{"formula": "Ca2AuSb", "sg": "Fm-3m", "case": "in the Sr2AuSb lattice", "xc": "PBEsol+D3", "remark": "doubtful: the gap is so narrow that the bands may be crossed or inverted", "calculated band-gap energy [eV]": 0.1}
{"formula": "In6AlAs7", "sg": "R3m", "xc": "r²SCAN", "remark": "without LO-TO splitting", "highest phonon wavenumber at q = 0 (without LO–TO splitting) [cm-1]": 359}
{"formula": "Cd4SSe2Te", "sg": "I-42m", "xc": "PBEsol", "calculated Eg (direct) [eV]": 0.561}
{"formula": "HfZr4TiN6", "sg": "P4mm", "xc": "PET-OMat-S (machine-learned potential)", "lowest optical phonon frequency at Γ (imaginary shown as negative) [cm-1]": 79.29}
{"formula": "antifluorite Li2O", "case": "+1.5% [001] uniaxial strain", "xc": "r2SCAN+D4", "calculated band-gap energy [eV]": 5.7, "measured": "unstrained Li2O (Fm-3m): band gap = 8.0 eV (single crystal)"}
{"formula": "Cs2Bi2O5", "sg": "P1", "case": "-0.75% [100] uniaxial strain", "xc": "PBEsol", "remark": "without LO-TO splitting", "highest phonon wavenumber at q = 0 (without LO–TO splitting) [cm-1]": 540}
{"formula": "In2Al3AsP4", "sg": "R3m", "xc": "HSE06", "average electron effective mass [m_e]": 0.35}
{"formula": "rutile-type SiO2", "case": "-1% [100] uniaxial strain", "xc": "PET-OMAD-S+D3(BJ) (machine-learned potential)", "atomic volume [Å³/atom]": 8, "measured": "unstrained SiO2 (P42/mnm): volume = 7.75 Å³/atom (diffraction)"}
{"formula": "Nb7Au", "sg": "P4/mmm", "case": "at 4 GPa", "xc": "r2SCAN+SOC", "calculated band-gap energy [eV]": 0.0}
{"formula": "Ca4SeS5", "sg": "Cm", "xc": "AM05", "remark": "doubtful: it includes the strain energy of another functional's geometry", "formation energy per atom [eV atom⁻¹]": -1.5}
{"formula": "AgCu2PS4", "sg": "Pmn21", "case": "+0.8% [010] uniaxial strain", "xc": "r2SCANh", "calculated band-gap energy [eV]": 2.3}
{"formula": "Na2CdSTe", "sg": "P3m1", "xc": "PBEsol", "C13 [GPa]": 16.25, "C33 [GPa]": 33.66, "C44 [GPa]": 14.38, "Poisson's ratio from the Hill-averaged bulk and shear moduli": 0.286, "longitudinal sound velocity vl (polycrystalline) [km/s]": 3.374, "transverse wave speed cT in a polycrystalline solid [km/s]": 1.846}